Simulation summary

compound	space group	system	experiment	method	remark	result
In3Pd	No. 221	in the PdCd3 lattice	-	PBEsol	doubtful	average DOS within approximately ±0.2 eV of the Fermi level 0.306 states/eV per atom
hcp Mg	No. 194	-	density = 1.74 g/cm³ (hex), a = 3.202, c = 5.208 Å (hcp, powder, 300 K, energy-dispersive synchrotron XRD)	PBEsol	-	volumetric mass density 1.796 g/cm³; mean NN distance 3.161 Å; unit-cell edge length a 3.174 Å; lattice parameter c 5.150 Å; mean distance d_avg of the 12 nearest atoms from the Mg site 3.167 Å